Task: estimate the GW (G0W0@HSE06) result for C6H10O6 in C2 (at 2 GPa).
Answer: computed smallest direct gap 8.324 eV

Task: estimate the DFT (r2SCAN) result for C₆H₆S₆ in P2₁/c (under 1.5 GPa pressure).
Answer: computed smallest direct gap 2.579 eV

Q: What does GW (G0W0@r2SCAN) give for BaSnSb₂O₈ in C2/m?
A: The computed smallest direct gap is 4.250 eV.

Q: What does hybrid DFT (HSE06) give for InGa3P4 in P-4m2 (on the lattice of InAl3P4)?
A: The computed smallest direct gap is 2.200 eV.

Q: What does hybrid DFT (HSE06) give for ordered Ge₀.₉Sn₀.₁ in I-4?
A: The computed smallest direct gap is 0.557 eV.
As measured, Ge0.9Sn0.1 (alloy, Fd-3m) has a smallest direct gap of 0.53 eV (film, 59 nm, 82 K, photovoltage spectroscopy).

Task: estimate the hybrid DFT (HSE06) result for In3B2As5 in Imm2.
Answer: computed smallest direct gap 0.599 eV

Q: What does HSE12s+SOC give for C₁₁H₁₂FIN₄O₃ in P1 (under 1 GPa pressure)?
A: The computed smallest direct gap is 3.944 eV and the hole mass (harmonic mean over directions) is 2.099 m_e.

Q: What does GW (G0W0@HSE06) give for Bi6O8Se in R-3 (on the lattice of Bi6O8S)?
A: The computed smallest direct gap is 3.195 eV and the median energy of the optical transitions is 6.174 eV.

Q: What does LC-ωPBE give for Li6Ba4TaNbN8 in C2?
A: The computed smallest direct gap is 8.734 eV and the median energy of the optical transitions is 12.39 eV.

Task: estimate the B3PW91 result for CsBiSe₂ in R3m.
Answer: computed smallest direct gap 2.371 eV

Task: estimate the hybrid DFT (HSE06) result for Cs3KRb2Se6 in Imm2.
Answer: computed smallest direct gap 2.472 eV

Task: estimate the DD-r2SCANH result for B2AsSb in R3m.
Answer: computed smallest direct gap 1.798 eV